When HfZr2Cu (P4/mmm) (-0.8% biaxial strain in the (001) plane) is calculated with r2SCAN, the unit-cell parameter a is 3.146 angstrom, the cell length c is 8.021 angstrom, the mass per unit volume is 8.880 g/cm³, the average nearest-neighbour interatomic distance is 2.926 angstrom, the distance from copper to the closest atom in its first coordination shell is 2.853 angstrom and the longest Cu bond length in the first coordination shell is 3.146 angstrom.

We ran r2SCAN on Ta4Au (I4/m) and found that its unit-cell parameter a is 7.151 angstrom, its cell length c is 3.491 angstrom, its mass per unit volume is 17.13 g/cm³ and its average nearest-neighbour interatomic distance is 2.834 angstrom.

We ran r2SCAN on SnSi₅C₆ (Pmm2, no. 25) and found that its unit-cell parameter a is 3.152 angstrom, its unit cell dimension b is 9.504 angstrom, its cell length c is 4.465 angstrom, its mass per unit volume is 4.111 g/cm³ and its average nearest-neighbour interatomic distance is 1.904 angstrom.

When ZnLaCa (I4mm, no. 107) is calculated with r2SCAN, the unit-cell parameter a is 3.661 angstrom, the cell length c is 13.72 angstrom, the mass per unit volume is 4.412 g/cm³ and the average nearest-neighbour interatomic distance is 3.169 angstrom.

We ran r2SCAN on SrCa4O5 (C2/m) (+1.6% biaxial strain in the (001) plane) and found that its unit-cell parameter a is 11.61 angstrom, its unit cell dimension b is 3.495 angstrom, its cell length c is 8.427 angstrom, its mass per unit volume is 3.680 g/cm³, its average nearest-neighbour interatomic distance is 2.384 angstrom and its distance from calcium to the closest atom in its first coordination shell is 2.339 angstrom.

When Al₄ZnNi (I4₁/amd, no. 141) is calculated with r2SCAN, the unit-cell parameter a is 5.818 angstrom, the cell length c is 11.35 angstrom, the mass per unit volume is 4.011 g/cm³ and the average nearest-neighbour interatomic distance is 2.459 angstrom.

In the lab, unstrained BP (sphalerite, F-43m) shows a density of 2.97 g/cm³ (theoretical (X-ray) density). We ran r2SCAN on wurtzite BP (under uniaxial strain of +0.8% in the [112̄0] direction) and found that its unit-cell parameter a is 3.192 angstrom, its cell length c is 5.289 angstrom, its mass per unit volume is 2.961 g/cm³, its average nearest-neighbour interatomic distance is 1.958 angstrom, its distance from boron to the closest atom in its first coordination shell is 1.958 angstrom and its longest B bond length in the first coordination shell is 1.980 angstrom.

We ran r2SCAN on ZnPdYLa (Amm2, no. 38) and found that its unit-cell parameter a is 4.623 angstrom, its unit cell dimension b is 3.993 angstrom, its cell length c is 10.75 angstrom, its mass per unit volume is 6.686 g/cm³ and its average nearest-neighbour interatomic distance is 2.900 angstrom.

When D019 YMg₃ (P6₃/mmc, no. 194) is calculated with r2SCAN, the unit-cell parameter a is 6.699 angstrom, the cell length c is 5.157 angstrom, the mass per unit volume is 2.681 g/cm³ and the average nearest-neighbour interatomic distance is 3.205 angstrom.

We ran r2SCAN+D3(BJ) on GaAlSeS (P3m1) (-1% biaxial strain in the (0001) plane) and found that its unit-cell parameter a is 3.630 angstrom, its cell length c is 7.983 angstrom, its mass per unit volume is 3.786 g/cm³, its average nearest-neighbour interatomic distance is 2.373 angstrom, its distance from selenium to the closest atom in its first coordination shell is 2.429 angstrom and its longest Se bond length in the first coordination shell is 2.429 angstrom.

When In2AlSb3 (P3m1) is calculated with r2SCAN, the unit-cell parameter a is 4.544 angstrom, the cell length c is 11.14 angstrom, the mass per unit volume is 5.184 g/cm³ and the average nearest-neighbour interatomic distance is 2.751 angstrom.

We ran r2SCAN on B₇P₂As₃Sb₂ (R3m, no. 160) (biaxially strained by +2.4% in the (112̄0) plane) and found that its unit-cell parameter a is 3.490 angstrom, its cell length c is 60.40 angstrom, its mass per unit volume is 4.810 g/cm³, its average nearest-neighbour interatomic distance is 2.075 angstrom, its distance from antimony to the closest atom in its first coordination shell is 2.180 angstrom and its longest Sb bond length in the first coordination shell is 2.348 angstrom.

When PdIrMg₄Ge₂ (P6̄m2, no. 187) is calculated with r2SCAN, the unit-cell parameter a is 4.325 angstrom, the cell length c is 8.640 angstrom, the mass per unit volume is 6.419 g/cm³ and the average nearest-neighbour interatomic distance is 2.657 angstrom.

We ran r2SCAN on HfMgO₃ (R32, no. 155) and found that its unit-cell parameter a is 5.238 angstrom, its cell length c is 15.20 angstrom, its mass per unit volume is 6.919 g/cm³ and its average nearest-neighbour interatomic distance is 2.051 angstrom.

When MoSrO4 (I41/a) is measured, a = 5.394, c = 12.019 Å (scheelite, laboratory powder x-ray diffraction) and the density is 4.662 g/cm³ (scheelite). When scheelite-type MoSrO₄ is calculated with r2SCAN, the unit-cell parameter a is 5.411 angstrom, the cell length c is 11.98 angstrom, the mass per unit volume is 4.686 g/cm³, the average nearest-neighbour interatomic distance is 1.909 angstrom, the distance from strontium to the closest atom in its first coordination shell is 2.582 angstrom and the longest Sr bond length in the first coordination shell is 2.614 angstrom.

When Hf₃S₂Se₂Te₂ (P3m1, no. 156) is calculated with r2SCAN+D3(BJ), the unit-cell parameter a is 3.775 angstrom, the cell length c is 18.98 angstrom, the mass per unit volume is 7.178 g/cm³, the average nearest-neighbour interatomic distance is 2.658 angstrom, the distance from sulfur to the closest atom in its first coordination shell is 2.536 angstrom and the longest S bond length in the first coordination shell is 2.562 angstrom.

We ran PBEsol on CaTl2I4 (C2/m) and found that its unit-cell parameter a is 14.96 angstrom, its unit cell dimension b is 4.585 angstrom, its cell length c is 9.361 angstrom, its mass per unit volume is 5.617 g/cm³, its average nearest-neighbour interatomic distance is 3.170 angstrom and its conventional unit-cell parameter β is 118.3 degrees.

When AlInSb₂ (P4̄m2, no. 115) (biaxially strained by +2% in the (001) plane) is calculated with r2SCAN, the unit-cell parameter a is 4.589 angstrom, the cell length c is 6.237 angstrom, the mass per unit volume is 4.872 g/cm³, the average nearest-neighbour interatomic distance is 2.746 angstrom, the distance from aluminum to the closest atom in its first coordination shell is 2.716 angstrom and the longest Al bond length in the first coordination shell is 2.716 angstrom.

When Cs2RbTlCl4 (I4/mmm) (-1% uniaxial strain along [001]) is calculated with HSE06, the unit-cell parameter a is 6.843 angstrom, the cell length c is 13.52 angstrom, the mass per unit volume is 3.658 g/cm³, the average nearest-neighbour interatomic distance is 3.356 angstrom, the distance from thallium to the closest atom in its first coordination shell is 3.303 angstrom and the longest Tl bond length in the first coordination shell is 3.422 angstrom.

Measurements on unstrained Sc2Se3 (Sc2S3 type, orthorhombic, Fddd) find a density of 4.55 g/cm³ (298 K). When Sc₂Se₃ (Immm, no. 71) (under uniaxial strain of +0.5% in the [010] direction) is calculated with r2SCAN, the unit-cell parameter a is 3.828 angstrom, the unit cell dimension b is 5.422 angstrom, the cell length c is 11.88 angstrom, the mass per unit volume is 4.402 g/cm³, the average nearest-neighbour interatomic distance is 2.689 angstrom and the distance from scandium to the closest atom in its first coordination shell is 2.684 angstrom.

When Rh₉Ta₂Zr (P3̄m1, no. 164) (under uniaxial strain of -1% in the [112̄0] direction) is calculated with r2SCAN, the unit-cell parameter a is 5.493 angstrom, the cell length c is 6.742 angstrom, the mass per unit volume is 13.09 g/cm³, the average nearest-neighbour interatomic distance is 2.707 angstrom, the distance from tantalum to the closest atom in its first coordination shell is 2.720 angstrom and the longest Ta bond length in the first coordination shell is 2.747 angstrom.

When CdSe (P63mc) is measured, a = 4.298, c = 7.002 Å (wurtzite, 298 K, X-ray diffraction) and the density is 5684 kg/m³ (hexagonal, single crystal, 298 K). When cadmoselite (CdSe) is calculated with r2SCAN, the unit-cell parameter a is 4.340 angstrom, the cell length c is 7.077 angstrom, the mass per unit volume is 5.505 g/cm³, the average nearest-neighbour interatomic distance is 2.655 angstrom, the distance from cadmium to the closest atom in its first coordination shell is 2.655 angstrom and the longest Cd bond length in the first coordination shell is 2.660 angstrom.

When HgNa₂SiSe₄ (I4̄2m, no. 121) is calculated with HSE06, the unit-cell parameter a is 5.809 angstrom, the cell length c is 13.41 angstrom, the mass per unit volume is 4.333 g/cm³ and the average nearest-neighbour interatomic distance is 2.473 angstrom.

When AcSr₂NaTe₂Se₂ (P2/m, no. 10) is calculated with r2SCAN, the unit-cell parameter a is 7.960 angstrom, the unit cell dimension b is 4.555 angstrom, the cell length c is 8.002 angstrom, the mass per unit volume is 5.138 g/cm³, the average nearest-neighbour interatomic distance is 3.179 angstrom and the conventional unit-cell parameter β is 110.9 degrees.